Within r²SCAN+rVV10, Pt2Br3F5 [P2/c] is found to have an average volume per atom of 18.2 Å3/atom. Within r²SCAN, Hf12TlPbGe4C6 [No. 174] is found to have an average volume per atom of 16.6 Å3/atom. Within r²SCAN, the lithium tin sulfide LiSn4S8 [No. 216] is found to have an average volume per atom of 22.8 Å3/atom. RbSrRu3RhAs4 [No. 25] was studied in r²SCAN, where its average volume per atom equals 21.5 Å3/atom. Mg5O4Te [No. 5] was studied in HSEsol, where its average volume per atom equals 17.6 Å3/atom. the strontium iridium silicide Sr2IrSi [No. 38] was studied in r²SCAN+rVV10, where its average volume per atom equals 27.3 Å3/atom. the titanium manganese aluminum silicide Ti3Mn3AlSi2 [No. 189] was studied in r²SCAN, where its average volume per atom equals 14.7 Å3/atom. hafnium oxide (HfO2) [No. 61] was studied in r²SCAN, where its average volume per atom equals 11.6 Å3/atom. As measured, it has a volume of 11.04 Å³/atom (diffraction). Within r²SCAN+rVV10, Cs2PdAu2 intermetallic [No. 63] is found to have an average volume per atom of 32.5 Å3/atom. lanthanum monoxide (LaO) [No. 164] was studied in r²SCAN, where its average volume per atom equals 17.7 Å3/atom. Co2VGe [Fm-3m] was studied in r²SCAN, where its average volume per atom equals 11.7 Å3/atom. Ca2CuGa2As3 [P-6m2] was studied in r²SCAN+rVV10, where its average volume per atom equals 21.6 Å3/atom. the silver copper aluminum sulfide AgCuAl2S4 [No. 82] was studied in r²SCAN+rVV10, where its average volume per atom equals 19.5 Å3/atom. Within r²SCAN+rVV10, ordered Ga0.5Al0.5N [No. 33] is found to have an average volume per atom of 10.8 Å3/atom. ordered Sc0.5In0.5N [No. 141] was studied in r²SCAN, where its average volume per atom equals 12.0 Å3/atom. Ca8PbCu7F32 [Cmmm] was studied in GGA-PBEsol, where its average volume per atom equals 12.9 Å3/atom. Within r²SCAN, ThMn7Pt23Au intermetallic [No. 38] is found to have an average volume per atom of 15.6 Å3/atom. wurtzite zinc oxide [No. 186] was studied in r²SCAN, where its average volume per atom equals 11.8 Å3/atom. Measurements on it find a volume of 11.90 Å³/atom (293 K, diffraction). NdNiGa [P4/nmm] was studied in r²SCAN, where its average volume per atom equals 20.2 Å3/atom. Within r²SCAN, the strontium lanthanum copper sulfide SrLaCuS3 [No. 62] is found to have an average volume per atom of 22.3 Å3/atom. Hf4NbC4N [No. 8] was studied in GGA-PBEsol, where its average volume per atom equals 11.8 Å3/atom. MgTiN2 [Fdd2] was studied in r²SCAN, where its average volume per atom equals 9.8 Å3/atom. Within r²SCAN, Mo4Cr4Tc4Si23 [P1] is found to have an average volume per atom of 12.8 Å3/atom. Within r²SCAN, Sc4CoRu3 [I4/mmm] is found to have an average volume per atom of 16.2 Å3/atom.